Calculated properties

formula & symmetry & case & theory & remark & result & measured \\
\hline
stannite Cu$_2$ZnGeTe$_4$ & - & +1.5% uniaxial strain along [001] & DFT-PBEsol & without LO-TO splitting & highest zone-center phonon frequency 220 cm⁻¹ & - \\
TaVSe$_5$ & I4mm, tetragonal & at 0.5 GPa & DFT-PBE & - & density of states within about 0.2 eV of the Fermi level 0.591 states/eV per atom; spin polarisation near the Fermi level 27.35 % & - \\
AgBiPCl & Pmn2$_1$, orthorhombic & - & r²SCAN+rVV10 & - & volume 23.5 Å³ per atom & - \\
H$_2$Sb$_2$TiO$_6$ & P$\bar{3}$m1, trigonal & - & MACE-MPA-0+D3(BJ) (machine-learned potential) & - & lowest optical phonon at the zone centre (negative if imaginary) -122.7 cm⁻¹ & - \\
Al$_4$B$_3$P$_7$ & Cm, monoclinic & +0.5% biaxial strain in the (001) plane & DFT-PBE & - & energy relative to the unstrained cell 0.551 meV/atom; mean in-plane stress, positive in tension 1.110 GPa & - \\
CsCo$_3$F$_{10}$ & Pma2, orthorhombic & - & PBE+U & - & largest spin moment on one atom 3.220 μB & - \\
hexagonal GaN & - & +1.5% uniaxial strain along [11-20], other dimensions held & DFT-PBEsol & - & lowest optical phonon at the zone centre (negative if imaginary) 136.5 cm⁻¹; mean electronic relative permittivity 5.984; long-wavelength refractive index (mean over directions) 2.446 & unstrained GaN (hexagonal, P63mc): electronic permittivity = 5.35 (298 K); unstrained GaN (wurtzite, P63mc): refractive index = 2.5 \\
ordered MnSe$_{0.5}$Te$_{0.5}$ & P$\bar{6}$m2, hexagonal & +0.8% biaxial strain in the (0001) plane & rev-vdW-DF2 & - & calculated band gap 0.00 eV & MnSe0.5Te0.5 (alloy, P63mc): band gap = 2.7 eV (film, UV-visible optical transmission) \\
orthorhombic NiGe & Pnma, orthorhombic & at 6 GPa & PBEsol+SOC & - & density of states within about 0.2 eV of the Fermi level 0.274 states/eV per atom & - \\
Ir2PtCuAl4 & Pm & +2% uniaxial strain along [100] & DFT-PBE & - & volume 14.5 Å³ per atom & - \\
β-Sn$_3$N$_4$ & - & +0.75% uniaxial strain along [11-20] & MACE-MPA-0 (machine-learned potential) & - & volume 17.1 Å³ per atom & - \\
Fe & I4/mmm & +1.6% uniaxial strain along [100], other dimensions held & DFT-PBE & - & density of states within about 0.4 eV of the Fermi level 1.331 states/eV per atom; largest spin moment on one atom 1.605 μB; energy relative to the unstrained cell 4.347 meV/atom; uniaxial stress, positive in tension 8.091 GPa & unstrained Fe (γ, Fm-3m): ordered moment = 0.7 μB (for Fe, neutron diffraction) \\
ordered Ga$_{0.4}$Al$_{0.6}$Sb & Cm, monoclinic & -3% biaxial strain in the (001) plane & DFT-PBE & - & longest distance from Sb to its first shell of neighbours 2.687 Å; strain normal to the (001) plane 2.297 % & - \\
Sr2HfZrO6 & I4/m & +0.8% biaxial strain in the (001) plane & DFT-PBEsol & - & volume 13.8 Å³ per atom & - \\
YAlO3 & I4/mcm & at 2 GPa & WC & - & calculated smallest direct gap 3.628 eV & - \\
Li$_4$MgCr$_3$O$_8$ & R$\bar{3}$m, rhombohedral & - & PBE+U & - & largest spin moment on one atom 2.750 μB & - \\
normal spinel Mg2TiO4 & Fd-3m & - & DFT (LDA) & - & calculated band gap 4.50 eV & - \\
ordered W$_{0.5}$Mo$_{0.5}$O$_3$ & Fm$\bar{3}$m, cubic & +2% biaxial strain in the (001) plane & PW91 & doubtful: the gap is so narrow that the bands may be crossed or inverted & calculated smallest direct gap 0.030 eV & - \\
hexagonal Gd$_2$O$_3$ & P$\bar{3}$m1, trigonal & - & rigid-ion Morse (force field) & - & volume 14.9 Å³ per atom & Gd2O3 (Ia-3): volume = 15.80 Å³/atom (293 K, diffraction) \\
Cs2PdF6 & Fm-3m & - & DFT-PBEsol & - & calculated smallest direct gap 2.332 eV & - \\
ordered Sn$_{0.2}$Ge$_{0.4}$Si$_{0.4}$ & Cm, monoclinic & +1.5% biaxial strain in the (001) plane, other dimensions held & DFT-r2SCAN & - & mean distance to the nearest neighbour 2.451 Å; shortest distance from Ge to its first shell of neighbours 2.408 Å; longest distance from Ge to its first shell of neighbours 2.657 Å & - \\
ordered W$_{0.75}$Mo$_{0.25}$O$_3$ & P4/mmm, tetragonal & +2% biaxial strain in the (110) plane, other dimensions held & DFT-PBE & - & calculated band gap 0.16 eV & - \\
Cr$_2$FeRuN & P4/mmm, tetragonal & at 4.5 GPa & DFT-PBEsol & - & lattice constant a 3.748 Å; lattice constant c 3.652 Å; density 8.899 g/cm³; mean distance to the nearest neighbour 2.003 Å; shortest distance from N to its first shell of neighbours 1.826 Å; longest distance from N to its first shell of neighbours 1.874 Å & - \\
ordered Ba$_{0.5}$Sr$_{0.5}$Cd$_2$Si$_2$ & Cm, monoclinic & +1% biaxial strain in the (001) plane & DFT-PBEsol & doubtful & density of states within about 0.2 eV of the Fermi level 0.323 states/eV per atom & - \\
TaS$_2$ & - & two-dimensional crystal & DFT (LDA) & - & density of states within about 0.2 eV of the Fermi level 0.731 states/eV per atom; mean in-plane Young's modulus of the sheet 110.7 N/m & - \\
Mg$_4$PCl$_5$ & P$\bar{6}$2m, hexagonal & - & PET-OMAD-S (machine-learned potential) & - & formation energy -1.48 eV per atom & - \\
GaBNP & Amm2, orthorhombic & - & r²SCAN+rVV10 & doubtful & density of states within about 0.4 eV of the Fermi level 0.086 states/eV per atom & - \\
Heusler LiAg$_2$Sn & - & - & MACE-MPA-0 (machine-learned potential) & - & volume 18.4 Å³ per atom & volume = 17.90 Å³/atom (293 K, diffraction) \\
CoO & I$\bar{4}$m2, tetragonal & +3.6% shear strain between [110] and [001] & LDA+U & - & net magnetic moment 0.00 μB per atom & - \\
TiMoCN & R3m & - & DFT-r2SCAN & - & density of states within about 0.2 eV of the Fermi level 0.369 states/eV per atom; mean Fermi velocity 5.450 10⁵ m/s & - \\
SnBiSbTe$_4$ & - & two-dimensional crystal & DFT-PBEsol & - & lattice constant a 4.330 Å; mean distance to the nearest neighbour 3.059 Å; height between the outermost atoms 11.10 Å; shortest distance from Bi to its first shell of neighbours 3.035 Å; longest distance from Bi to its first shell of neighbours 3.237 Å & - \\
TiTaO$_4$ & R$\bar{3}$m, rhombohedral & - & CHGNet 0.3.0 (machine-learned potential) & - & elastic constant C44 124.0 GPa; Poisson's ratio (Hill average) 0.358; longitudinal speed of sound in a polycrystal 6.685 km/s; transverse speed of sound in a polycrystal 3.145 km/s; elastic Debye temperature 488.9 K & - \\